DFT results

crystal, space group, experiment, theory, result
Cd2ZnSe2S, "Cmc21, no. 36", -, r2SCAN, ΔH_f -0.8 eV per atom
CaAu2In, "P63/mmc, no. 194", -, "r2SCAN, from the Fermi surface", direction-averaged plasma frequency 5.63 eV
Mg2Ti5C3, "R-3m, no. 166", -, r2SCAN, ΔH_f -0.6 eV per atom
ordered Cd0.5Zn0.5Te, "I-42d, no. 122", "Cd0.5Zn0.5Te (alloy, F-43m): thermal conductivity = 2.473 W/(m K) (295 K, photopyroelectric diffusivity and effusivity)", Boltzmann equation in r2SCAN, "proportion of κ_L due to wave-like phonon tunnelling at 300 K (Boltzmann equation, r2SCAN) 1.98 %; κ_L anisotropy (max/min) at 300 K from the r²SCAN phonon BTE 1.08; κ_lat along the lowest-conductivity axis (T = 300 K, r²SCAN) 5.20 W/m-K; average relative linewidth ⟨Γ/ω⟩ at 300 K from the r2SCAN phonon Boltzmann equation 1.35 %; isotropic average of the lattice thermal conductivity tensor at 300 K (Boltzmann transport, r2SCAN meta-GGA) 5.48 W/m-K"